PBEsol predicts that TaNbCN [P-6] has an elastic tensor component C33 of 631.0 GPa, an elastic tensor component C44 of 149.1 GPa and a Hill-averaged Poisson ratio of 0.292. In the lab, Mg0.5Zn0.5O (alloy, P63mc) shows a band gap of 4.5 eV (film). HSE06@PBE gives ordered Mg0.5Zn0.5O [P3m1] a calculated minimum vertical band gap of 3.591 eV. optB88-vdW predicts that the Hg(Ga) defect in ordered In0.5Ga0.5Se [P6_3mc] (-1.5% (0001) epitaxial strain, dopant fraction 1/8) (remark: doubtful: it includes the strain energy of another functional's geometry) has a substitution energy of 1.50 eV. PBEsol gives ordered PdTe0.5Se1.5 [P2_1] a lattice parameter a of 6.257 Å, a unit-cell parameter b of 6.250 Å, a c-axis length of 6.266 Å, a D_calc of 7.827 g/cm^3, a nearest-neighbor distance averaged over all atoms of 2.566 Å and a conventional-cell β of 91.00 deg. PET-MAD-S 1.6 (machine-learned potential) predicts that a (10-10)-oriented surface of La3ScIn2 [P-3m1] (t_film = 9.6 Å) has a surface formation energy of 0.95 J/m2. PBEsol predicts that a neutral Hf vacancy in HfTaSi2 [P4/mmm] (32-atom cell) has an electronic density of states near the Fermi level (within about 0.4 eV) of 0.520 states/eV per atom. HSEsol predicts that a film with its surfaces parallel to the (001) planes of AlTaO4 (ca. 10 Å thick, outermost oxygen exchanged for tellurium) has a calculated E_gap of 0.58 eV. PBE gives Zr3SiGe2N8 [C2] (remark: doubtful: the cell and its end members may not have kept one structure) a mixing enthalpy with respect to C2 Zr3Ge3N8 and C2 Zr3Si3N8 of 33.16 meV atom⁻¹. Experimentally, undoped MgAl2S4 (Pnma) has a band gap of 4.33 eV (single crystal, 13 K, optical absorption). LAK predicts that a neutral Al-on-Mg antisite in MgAl2S4 [Fd-3m] (28-atom cell) has a calculated largest eigenvalue gap in the neighborhood of the Fermi level of 3.098 eV and a calculated energy of the lowest unoccupied state relative to the highest occupied state of 0.000 eV. PBE gives the K(Ba) defect in Ba2CaWO6 [I4/m] (site fraction 1/6) (remark: doubtful: the moment doesn't fit the electron count, so bands are partly filled on this k-mesh) a total magnetic moment per cell of 0.791 Bohr magnetons and a largest on-site spin moment of 0.099 Bohr magnetons. LDA gives a (010)-oriented surface of CoCuGeSi [Pmn2_1] (t_film = 16.9 Å) (remark: doubtful: it includes the strain energy of another functional's geometry) a surface formation energy of 1.90 J/m2. revTPSS predicts that cubic Laves phase ScNi2 has an electronic density of states near the Fermi level (within about 0.4 eV) of 0.786 states/eV per atom.